{"formula": "Si2As2O", "sg": "Cmc21", "xc": "DFT (PBEsol)", "effective mass of electrons [m_e]": 0.37}
{"formula": "ordered ZnS0.5Te0.5", "sg": "P-4m2", "case": "+1.2% (001) biaxial strain", "xc": "TASK", "effective mass of electrons [m_e]": 0.23}
{"formula": "CsAu3Te2", "sg": "P-3m1", "xc": "MS2", "effective mass of electrons [m_e]": 0.31}
{"formula": "sodium telluride", "sg": "Fm-3m", "case": "pressure: 2 GPa", "xc": "DFT (PBEsol)", "effective mass of electrons [m_e]": 0.21}
{"formula": "KZnAs", "sg": "P-6m2", "xc": "DFT (PBEsol)", "effective mass of electrons [m_e]": 0.05}
{"formula": "ScAl2N3", "sg": "P3m1", "xc": "LDA (VWN)", "effective mass of electrons [m_e]": 1.11}
{"formula": "ordered AlP0.5As0.5", "sg": "P-4m2", "case": "+2% (001) biaxial strain, out-of-plane dimension fixed", "xc": "PBE+D3(BJ)", "effective mass of electrons [m_e]": 0.30}
{"formula": "zincblende beryllium telluride", "case": "uniaxial strain ∥ [111]: +1%", "xc": "RPBE+D3", "effective mass of electrons [m_e]": 0.29}
{"formula": "rocksalt strontium sulfide", "case": "+2.4% (001) biaxial strain", "xc": "DFT-LDA", "remark": "doubtful", "effective mass of electrons [m_e]": 0.41}
{"formula": "CaZnO2", "sg": "I41/amd", "xc": "DFT (PBEsol)", "effective mass of electrons [m_e]": 0.34}
{"formula": "ordered Ge0.25Si0.75", "sg": "P3m1", "case": "+1.6% (0001) biaxial strain, out-of-plane dimension fixed", "xc": "AM05", "effective mass of electrons [m_e]": 0.28}
{"formula": "B2AsSb", "sg": "R3m", "xc": "DFT (PBE)", "effective mass of electrons [m_e]": 0.30}
{"formula": "MgCd3Te4", "sg": "P-43m", "xc": "DFT (PBEsol)", "effective mass of electrons [m_e]": 0.09}
{"formula": "beryllium sulfate", "sg": "I-4", "xc": "DFT-LDA", "effective mass of electrons [m_e]": 0.61}
{"formula": "M'-yttrium tantalate", "xc": "DFT-LDA", "effective mass of electrons [m_e]": 1.60}
{"formula": "B2NP", "sg": "P-4m2", "case": "-1% biaxial strain in the (001) plane", "xc": "DFT-LDA", "remark": "doubtful", "effective mass of electrons [m_e]": 0.32}
{"formula": "hexagonal La2O2S", "sg": "P-3m1", "case": "+2.4% biaxial strain in the (0001) plane", "xc": "DFT-LDA", "effective mass of electrons [m_e]": 0.98}
{"formula": "GaAlP2", "sg": "P-4m2", "xc": "DFT-LDA", "remark": "doubtful", "effective mass of electrons [m_e]": 0.38}
{"formula": "CaCP2", "sg": "R-3m", "xc": "DFT-LDA", "effective mass of electrons [m_e]": 0.17}
{"formula": "MgZn2S2Te", "sg": "P3m1", "case": "on the lattice of CdZn2S2Te", "xc": "r2SCAN meta-GGA", "effective mass of electrons [m_e]": 0.19}
{"formula": "B1 lead selenide", "case": "uniaxial strain ∥ [001]: +1.2%", "lab value": "unstrained PbSe (Fm-3m): electron mass = 0.07 m_e (300 K)", "xc": "DFT (PBE)", "effective mass of electrons [m_e]": 0.13}
{"formula": "cubic cadmium telluride", "case": "pressure: 4 GPa", "lab value": "CdTe (F-43m) at ambient pressure: electron mass = 0.096 m_e", "xc": "DFT (PBEsol)", "effective mass of electrons [m_e]": 0.07}
{"formula": "ordered Ga0.5Al0.5N", "sg": "P3m1", "case": "+2% (11-20) biaxial strain, out-of-plane dimension fixed", "xc": "PBEsol+D3", "effective mass of electrons [m_e]": 0.21}
{"formula": "ordered Sc0.5Al0.5N", "sg": "P3m1", "case": "same cell size and shape as ScGaN2", "xc": "DFT (PBEsol)", "effective mass of electrons [m_e]": 1.18}